Calculated properties

Al$_{4}$Co$_{3}$Rh (P4/mmm) by MACE-MPA-0 (machine-learned potential) -> volume 12.1 Å³/atom
Zr2Pd2Sn (P4/mbm) by r2SCAN -> volume 19.3 Å³/atom
Ga$_{2}$IrSc$_{5}$ (I4/mmm) by PBEsol -> density of states within about 0.2 eV of the Fermi level 0.929 states/eV per atom, shear modulus (Hill average) 30.94 GPa, Young's modulus (Hill average) 83.75 GPa, elastic constant C11 153.4 GPa, elastic constant C12 52.57 GPa, elastic constant C13 84.13 GPa
Sb$_{2}$Te$_{3}$ (antimony(III) telluride) (P$\bar{3}$m1) by rev-vdW-DF2 -> volume 33.5 Å³/atom [observed: Sb2Te3 (R-3m): volume = 31.97 Å³/atom (302 K, diffraction)]
Al$_{2}$Ta (P6$_{4}$22) by HSE06 -> density of states within about 0.2 eV of the Fermi level 0.432 states/eV per atom
SbScO$_{3}$ (R3m) by MACE-MPA-0 (machine-learned potential) -> elastic constant C44 24.17 GPa, Poisson's ratio (Hill average) 0.310, longitudinal speed of sound in a polycrystal 5.351 km/s, transverse speed of sound in a polycrystal 2.807 km/s, elastic Debye temperature 375.6 K
Y4N2STeSe (P1) by r2SCAN -> volume 23.2 Å³/atom
4H-tin disulfide (P6$_{3}$mc), +1% [11$\bar{2}$0] uniaxial strain by HSE06+BSE -> median energy of the optical transitions 5.574 eV
Rh$_{10}$CrV (Imm2) by OFR2 (remark: doubtful: it includes the strain energy of another functional's geometry) -> formation energy -0.15 eV/atom
PdCN$_{2}$ (P6$_{3}$/mmc) by LDA (remark: doubtful: it includes the strain energy of another functional's geometry) -> formation energy 0.28 eV/atom
corundum-type vanadium(III) oxide, uniaxial strain ∥ [11$\bar{2}$0]: +3%, transverse dimensions constant by r2SCAN -> magnetic moment 0.80 μB/atom
Lu$_{2}$YLa$_{3}$O$_{9}$ (P3m1), biaxially strained by -2% in the (10$\bar{1}$0) plane by PBEsol -> volume 14.2 Å³/atom